DFT results

When La2WO6 [Pmn21] (-1.5% biaxial strain in the (001) plane) is calculated with PBEsol, the cell volume per atom is 15 Å³ per atom. When unstrained La2WO6 (Pmn21) is measured, the volume is 15.04 Å³/atom (298 K, diffraction).
When the copper cobalt iodide Cu2CoI4 [Fmm2] ((001) biaxial strain, ε = +1.5%) is calculated with r²SCAN, the distance from Cu to its farthest first-shell neighbor is 2.618 angstrom and the ε⊥ (normal to the (001) plane) is -1.757 %.
We ran PBEsol on Mg3BeN2O [P4/mmm] and found that its cell volume per atom is 10 Å³ per atom.
We ran LDA on intermetallic ScNiGa [P-62m] (at the lattice parameters of ScPdGa) and found that its density of states within about 0.2 eV of the Fermi energy is 0.811 states/eV per atom.
When Cd3GeS3Te [Amm2] ((001) biaxial strain, ε = -4.5%) is calculated with PET-OMAD-S (machine-learned potential), the cell volume per atom is 25 Å³ per atom.
We ran PET-OMat-S (machine-learned potential) on GaAl4N2Sb3 [R3m] and found that its C11 is 14.17 GPa, its C12 is 65.14 GPa, its C13 is 59.60 GPa, its C33 is 126.1 GPa and its C44 is 15.67 GPa.
When the zirconium chromium antimonide ZrCrSb [Pnma] (-0.8% [010] uniaxial strain) is calculated with r2SCAN+rVV10, the cell volume per atom is 20 Å³ per atom.
When barium titanium oxide (BaTiO3) [Amm2] is calculated with TASK (remark: doubtful), the harmonic average of the effective mass of holes over crystal directions is 1.472 m_0.
We ran PBEsol on barium orthogermanate (Ba2GeO4) [I4/mmm] and found that its cell volume per atom is 15 Å³ per atom.
When the cesium rhodium oxide Cs4RhO4 [C2/m] is calculated with PBEsol+SOC, the net spin moment is 0.3 Bohr magnetons per atom.
We ran r²SCAN on intermetallic Mn5Cu [Cmmm] and found that its cell volume per atom is 14 Å³ per atom.
We ran LDA (VWN) on FeS [P-6m2] (on the lattice of TiS) and found that its density of states within about 0.2 eV of the Fermi energy is 0.862 states/eV per atom, its Fermi-surface average of vF is 3.487 10⁵ m/s, its spin polarization ratio near the Fermi energy is -15.52 % and its maximum local spin moment is 2.555 μB. Experiment gives unstrained FeS (hexagonal) an ordered moment of 4 μB (for Fe, neutron diffraction).